{"formula": "epsilon-VO(PO₄)", "sg": "Cc", "case": "Ge(V) center", "xc": "r2SCAN, against HSE06's band edges", "donor ionisation energy (EC − ED) [eV]": 2.46, "acceptor energy level EA measured from the top of the valence band [eV]": 2.04, "trap depth of the deepest defect level, relative to the nearest band edge [eV]": 1.26}
{"formula": "ordered Sr₀.₅Ca₀.₅O₂", "sg": "C2", "xc": "r2SCAN meta-GGA", "ΔHf [eV atom⁻¹]": -2.11}
{"formula": "CsLuMgTe3", "sg": "Cmcm", "xc": "r2SCAN meta-GGA", "shear modulus [GPa]": 13, "Young's modulus (Y) [GPa]": 33}
{"formula": "Zr₅CuBi₃", "sg": "P6₃/mcm", "xc": "r2SCAN meta-GGA", "V/N [Å³/atom]": 21.9, "experiment": "volume = 22.81 Å³/atom (293 K, diffraction)"}
{"formula": "CaCu₄Sn₂", "sg": "I4/mcm", "case": "(310)-oriented surface", "xc": "r2SCAN meta-GGA", "remark": "on (310), C next to Cu, O to Ca", "activation barrier Ea for CO₂(ads) dissociation calculated with the r2SCAN functional [eV]": 0.92, "DFT-r2SCAN transition-state energy for bond cleavage in CO₂ [eV]": -0.90}
{"formula": "Ga₄Sb₃N", "sg": "P-43m", "xc": "r2SCAN meta-GGA", "net magnetic moment μ [μB/atom]": 0.00}
{"formula": "Sc₃ReO", "sg": "C2/m", "case": "temperature: melting, phases: both", "xc": "ab initio molecular dynamics (r2SCAN, at a learned potential's melting point)", "AIMD crystal volume at the calculated melting temperature [Å³/atom]": 16.98}
{"formula": "C15b GdMgNi₄", "case": "(311)-oriented surface", "xc": "r2SCAN meta-GGA", "specific surface energy [J m-2]": 1.75}
{"formula": "Mo₁₅Os", "sg": "Pm-3m", "xc": "r2SCAN meta-GGA", "bulk modulus K [GPa]": 281}
{"formula": "rhombohedral LiNbO₃", "sg": "R3c", "xc": "r2SCAN+rVV10", "ΔHf [eV atom⁻¹]": -2.83, "experiment": "formation enthalpy = -2.8299 eV/atom (hexagonal, 298 K)"}
{"formula": "W7Mo24Pt", "sg": "Fm-3m", "case": "(331) surface", "xc": "r2SCAN meta-GGA", "specific surface energy [J m-2]": 3.24}
{"formula": "Er₂GeS", "sg": "I4₁/amd", "case": "Va(S)× center, S-rich conditions", "xc": "r2SCAN meta-GGA", "ΔEf [eV]": 5.22}
{"formula": "4H-BaRuO₃", "xc": "r2SCAN meta-GGA", "bulk modulus K [GPa]": 110}
{"formula": "Th₃AsSe₂", "sg": "C2/c", "xc": "r2SCAN+rVV10", "ρ [g/cm^3]": 9.78, "formation energy ΔEcp relative to the most competing phases [meV atom⁻¹]": 1, "cohesion energy [eV atom⁻¹]": 6.30, "density of states at the Fermi energy [per eV per atom]": 0.64}
{"formula": "KNbS₂", "sg": "P6₃/mmc", "xc": "r2SCAN meta-GGA", "ΔHf [eV atom⁻¹]": -1.40}
{"formula": "mullite-type Al₅O₆(BO₃)", "xc": "HSE06 hybrid DFT", "V/N [Å³/atom]": 10.9, "experiment": "volume = 10.91 Å³/atom (diffraction)"}
{"formula": "Mg3CdS4", "sg": "P-43m", "case": "As on S's site", "xc": "the study of a defect (r2SCAN, against HSE06's band edges)", "defect formation energy for a midgap Fermi level, minimized over the allowed atomic chemical potentials [eV]": 2.07}
{"formula": "Sc₂TiIr₅B₂", "sg": "P4/mbm", "xc": "r2SCAN meta-GGA", "surface energy of the easiest face's energetically favored termination at the upper limit of the B chemical potential [J m-2]": 2.17, "WF of the most easily formed facet in its most stable termination at the boron-rich chemical potential limit [eV]": 3.84}
{"formula": "Ca₃Ir₄Si₄", "sg": "I-43m", "xc": "r2SCAN meta-GGA", "bulk modulus K [GPa]": 145}
{"formula": "double perovskite Sr₂CaIrO₆", "xc": "r2SCAN meta-GGA", "bulk modulus K [GPa]": 125}
{"formula": "NaScGe₂O₆", "sg": "C2/c", "xc": "HSE06 hybrid DFT", "computed smallest direct gap [eV]": 5.67}
{"formula": "Fe₄Zn₅", "sg": "I4/mmm", "case": "(100)-oriented surface", "xc": "r2SCAN meta-GGA", "work function φ [eV]": 3.79}
{"formula": "TiIrO₄", "sg": "Cmmm", "case": "Nᵢ center", "xc": "r2SCAN meta-GGA", "binding energy of a single interstitial N atom [eV]": -3.71, "effective volume of one added nitrogen atom [Å³]": 12.2, "net spin moment change of the simulation cell after inserting one nitrogen atom [μ_B]": 2.8}
{"formula": "quartz (SiO₂)", "sg": "P3₁21", "case": "ISPIN = 1", "xc": "r2SCAN meta-GGA", "V/N [Å³/atom]": 12.7, "experiment": "SiO2 (P3121): volume = 12.58 Å³/atom (diffraction)"}